1. MgLa2Al (space group Fm-3m), (110) surface, 5.4 Å film: r2SCAN density of states within about 0.2 eV of the Fermi level 1.439 states/eV per atom
2. YSc2Zn (space group P4mm), neutral vacancy on the scandium sublattice (4-fold site), supercell of 32 atoms: r2SCAN density of states within about 0.4 eV of the Fermi level 1.273 states/eV per atom
3. MnPt3O6 (space group Cmmm), neutral vacancy on the platinum sublattice (6-fold site), pure-element reservoirs, 30-atom supercell: r2SCAN (remark: not the ground state) defect formation energy 2.11 eV
4. K2ZnO2 (space group Ibam), neutral krypton in an interstitial position, pure-element reservoirs, 30-atom supercell: vdW-DF3-opt2 (remark: doubtful: it includes the strain energy of another functional's geometry) defect formation energy 2.77 eV
5. BaMo6Te6 (space group P-6), neutral vacancy on the molybdenum sublattice (site 1 of 2), supercell of 26 atoms: optB88-vdW theoretical widest gap near the Fermi level 0.470 eV, theoretical gap between filled and empty levels 0.000 eV
6. MnIrSn (space group F-43m): r2SCAN lattice constant a 6.152 Å, density 10.44 g/cm³, mean distance to the nearest neighbour 2.664 Å, mean distance from Ir to its 8 nearest neighbours 2.664 Å; vs measured: a = 6.182 Å (diffraction)
7. Rb2PdF3Cl (space group Amm2), (110) surface, 8.9 Å film: r²SCAN+SOC (remark: doubtful: it includes the strain energy of another functional's geometry) surface energy 0.26 J/m2
8. Ba3Ag5, (110) surface slab, ~9 Å thick: PBEsol density of states within about 0.2 eV of the Fermi level 0.574 states/eV per atom
9. Sc4TiIr5 (space group P4/mmm), (1 1 0) facet, t_film = 6.5 Å: r²SCAN+SOC (remark: doubtful: it includes the strain energy of another functional's geometry) surface energy 2.07 J/m2
10. La6P5S (space group C2/m), yttrium incorporated on the lanthanum sublattice (site 2 of 2), sublattice concentration 1/18: r2SCAN density of states within about 0.4 eV of the Fermi level 0.199 states/eV per atom
11. Ag2Cu4Al (space group R3m), (11-20) facet, t_film = 6.8 Å: rVV10 (remark: doubtful) density of states within about 0.2 eV of the Fermi level 0.193 states/eV per atom
12. Ga6AlAs5Sb2 (space group R3m), cadmium incorporated on the aluminum sublattice, sublattice concentration 1/4: r2SCAN lattice constant a 4.101 Å, lattice constant c 71.01 Å, mean distance from the doped site to its 4 nearest neighbours 2.716 Å, change in volume per atom 0.252 %
13. La4AsTe3 (space group R-3m), neutral vacancy on the lanthanum sublattice (next to 3 As and 3 Te), supercell of 32 atoms: HSE06 density of states within about 0.4 eV of the Fermi level 0.415 states/eV per atom
14. niobium gallium carbide (Nb2GaC) (space group R-3m), neutral vacancy on the niobium sublattice, supercell of 28 atoms: PBEsol density of states within about 0.4 eV of the Fermi level 0.414 states/eV per atom
15. Ba2HgS3 (space group Pnma): TASK theoretical widest gap near the Fermi level 2.343 eV, theoretical gap between filled and empty levels 2.343 eV
16. wolframite-type nickel molybdate (space group P2/c), iron incorporated on the nickel sublattice, sublattice concentration 1/4: r²SCAN+rVV10 (remark: not the ground state) substitution energy -0.46 eV